Within PET-OMat-S (machine-learned potential), rutile-type O2Zr (remark: without LO-TO splitting) is found to have a highest zone-center phonon of 745 cm-1. Experimentally, O2Zr (monoclinic, P21/c) has a highest zone-centre phonon of 757 cm⁻¹ (highest Raman-active mode, Raman spectroscopy).
Within mBEEF, I5LiSn2 [C2, monoclinic] (+2% axial strain in the [100] direction) is found to have a volume of 42.8 Å³/atom.
RhSn2 [I4/mcm] was studied in optB88-vdW, where its volume equals 21.2 Å³/atom. Experiment gives it a volume of 19.25 Å³/atom (diffraction).
ordered Ba0.25Sr0.5Ca0.25Se [Cmmm, orthorhombic] (+0.75% (010) biaxial strain) was studied in DFT (r2SCAN), where its longest distance from Sr to its first shell of neighbours equals 3.168 Å and its strain normal to the (010) plane equals -0.246 %.